DFT results

| Crystal | Symmetry | System | Method | Remark | Volume [Å^3/atom] | experiment |
|---|---|---|---|---|---|---|
| Sn$_{2}$CoCu$_{3}$Ag$_{2}$ | Pm, No. 6 | at 8 GPa | DFT-r2SCAN | - | 14.5 | - |
| Ti5In2 | C2/m | - | DFT-r2SCAN | - | 18.2 | - |
| LuPd3B | Pm-3m | - | MACE-MPA-0 (machine-learned potential) | - | 15.6 | volume = 13.68 Å³/atom (diffraction) |
| PbNb$_{5}$ | Cmmm, No. 65 | - | DFT-r2SCAN | - | 18.9 | - |
| Ag$_{6}$La$_{2}$Ca | P6/mmm, No. 191 | -1.6% uniaxial strain along [11-20] | DFT-r2SCAN | - | 24.4 | - |
| Co$_{10}$WNb | P312, No. 149 | at 1.5 GPa | DFT-PBEsol | - | 11.1 | - |
| ZnPb$_{4}$S$_{2}$Se$_{3}$ | R-3m, No. 166 | - | PET-OMat-S (machine-learned potential) | - | 26.5 | - |
| C$_{3}$H$_{6}$S | P2$_{1}$/c, No. 14 | at 1.5 GPa | r2SCAN+D3(BJ) | - | 8.8 | - |
| InGaFe$_{6}$ | P4/mmm, No. 123 | - | DFT-HSE06 | doubtful: it relaxed to a cell whose proportions differ from the given one's by over 8% | 13.9 | - |
| Al$_{4}$Ga$_{4}$AsPSb$_{6}$ | Cm, No. 8 | at 3 GPa | DFT-r2SCAN | - | 26.1 | - |
| HfSn$_{3}$O$_{8}$ | C222, No. 21 | - | DFT-HSE06 | - | 13.7 | - |
| RuNi2Pt2Pd | P4mm | - | PET-OMat-S (machine-learned potential) | - | 13.7 | - |
| AlPt$_{7}$ | Fm-3m, No. 225 | at 2 GPa | DFT-r2SCAN | - | 14.9 | - |
| Al$_{3}$MnNiPtZr$_{3}$ | P-6, No. 174 | - | mBEEF | - | 16.2 | - |
| Cu$_{2}$MgSiS$_{4}$ | Pmn2$_{1}$, No. 31 | -1% biaxial strain in the (001) plane | SevenNet-l3i5 (machine-learned potential) | - | 18.7 | unstrained Cu2MgSiS4 (Pmn21): volume = 18.83 Å³/atom (293 K, diffraction) |
| MoNb$_{2}$O$_{8}$ | Cmm2, No. 35 | - | WC | - | 13.9 | - |